According to PBE, Ge₃Si₃N₈ (Cc, monoclinic) has a volume of 11.7 Å³/atom. According to r²SCAN, Ba₃SrCo₄O₁₂ (Pm, monoclinic) (without spin polarization) (remark: doubtful) has a density of states within about 0.4 eV of the Fermi level of 0.704 states/eV per atom. At the rev-vdW-DF2 level, CdSnSe₂ (P4mm, tetragonal) (in the CdSnS₂ lattice) shows a mean distance to the nearest neighbour of 2.776 Å and a mean distance from the Se site to its 4 nearest neighbours of 2.815 Å. At the PW91 level, HfSnO₄ (I4₁/a, tetragonal) shows an energy relative to the P-4m2 structure of -12.99 meV/atom. According to PBE+D3, tin(IV) oxide (P6₂22, hexagonal) has a volume of 22.9 Å³/atom. Experiment gives SnO2 (P42/mnm) a volume of 11.92 Å³/atom (diffraction). At the PET-OMAD-S (machine-learned potential) level, TiNb₂CN₂ (P3m1, trigonal) shows a volume of 10.3 Å³/atom. At the LDA level, 2H-niobium(IV) selenide shows a density of states within about 0.2 eV of the Fermi level of 0.965 states/eV per atom. According to PBE, YInGa₂O₆ (P3̄m1, trigonal) has a volume of 12.5 Å³/atom. At the PBEsol level, BaMnPAs (I4/mmm, tetragonal) (under 0.5 GPa) shows a volume of 22.0 Å³/atom. At the PBEsol level, Nd₂BiO₂ (I4/mmm, tetragonal) ((001) in-plane biaxial strain of -1%) shows a net moment of 1.23 μB/atom. According to PBE, γ-trisilicon tetranitride ((001) in-plane biaxial strain of -0.5%) has an energy relative to the unstrained cell of 0.812 meV/atom and a mean in-plane stress, positive in tension of -2.896 GPa. According to r²SCAN, TiGeO₄ (F4̄3m, cubic) has an energy of formation of -2.44 eV/atom. At the rev-vdW-DF2 level, Ga₂B₂N₃As (P6̄m2, hexagonal) (in the Al₂B₂N₃As lattice) shows a theoretical smallest direct gap of 0.651 eV. At the PBE level, RuNbN₂ (P3m1, trigonal) shows a theoretical band gap of 0.00 eV. According to LDA, TaMoCo4Ni2 (Amm2) (+1.6% biaxial strain in the (010) plane) has a lattice constant a of 4.114 Å, a lattice constant b of 5.033 Å, a lattice constant c of 8.771 Å, a density of 11.52 g/cm³, a mean distance to the nearest neighbour of 2.440 Å and a shortest distance from Ni to its first shell of neighbours of 2.420 Å. At the MACE-MPA-0+D3(BJ) (machine-learned potential) level, Ag₂InAlO₄ (P6̄m2, hexagonal) shows a shear modulus (Hill average) of 47.46 GPa, a Young's modulus (Hill average) of 127.5 GPa, an elastic constant C11 of 200.5 GPa, an elastic constant C12 of 83.65 GPa, an elastic constant C13 of 74.33 GPa and an elastic constant C33 of 395.2 GPa. At the PBEsol level, a nanosheet of zirconium disulphide (biaxial strain ε_∥ = -1.5%) shows a theoretical band gap of 0.90 eV. At the PET-MAD-S 1.6 (machine-learned potential) level, SnGeC14 (Imm2) (remark: without LO-TO splitting) shows a top optical phonon of 1195 cm-1. According to HSEsol, Ni₂AlO₄ (I4₁/amd, tetragonal) (remark: not the ground state) has a net moment of 0.00 μB/atom. At the PET-MAD-S 1.6 (machine-learned potential) level, Hg₂MgSe₂Te (Immm, orthorhombic) shows a volume of 24.6 Å³/atom. According to PBE, RuPdNi₂Ge₄ (Pm, monoclinic) ((100) in-plane biaxial strain of +0.75%) has a lattice constant a of 5.683 Å, a lattice constant b of 3.306 Å, a lattice constant c of 6.354 Å, a density of 8.561 g/cm³, a mean distance to the nearest neighbour of 2.434 Å and a shortest distance from Ru to its first shell of neighbours of 2.392 Å. At the PBE+U level, Ni₅CrO₈ (R3̄m, rhombohedral) shows a volume of 10.4 Å³/atom. At the PET-OMat-S (machine-learned potential) level, HfZrSi3Ge (Cm) (remark: without LO-TO splitting) shows a top optical phonon of 401 cm-1. According to PET-MAD-S 1.6+D3(BJ) (machine-learned potential), AlB₆N₇ (Fmm2, orthorhombic) (under 1 GPa) has a volume of 9.1 Å³/atom. According to r²SCAN, Pb₂HfTiO₆ (Fm3̄m, cubic) has a lattice constant a of 8.052 Å, a density of 9.373 g/cm³, a mean distance to the nearest neighbour of 2.150 Å, a shortest distance from Ti to its first shell of neighbours of 1.964 Å and a longest distance from Ti to its first shell of neighbours of 1.964 Å. At the PBE level, TaNbGe (P3m1, trigonal) shows a theoretical band gap of 0.00 eV. According to PBE, magnesium monoxide (P6₃mc, hexagonal) has a volume of 12.3 Å³/atom. In the lab, MgO (Fm-3m) shows a volume of 9.34 Å³/atom (diffraction). At the r²SCAN level, Zr4SSe7 (C2) shows a theoretical smallest direct gap of 1.913 eV. According to AM05, Ge7Si5 (Cm) has a volume of 21.9 Å³/atom. At the GFN1-xTB (tight binding) level, B₃P₂As (Cmc2₁, orthorhombic) (remark: without LO-TO splitting) shows a top optical phonon of 770 cm-1. At the PBEsol level, Sc₃GaAl₂N₆ (Amm2, orthorhombic) shows a hole mass (harmonic mean over directions) of 0.408 m_e. According to PBE, a nanosheet of PbCdBr₄ (biaxial strain ε_∥ = -0.5%) has an ionization energy of 6.75 eV.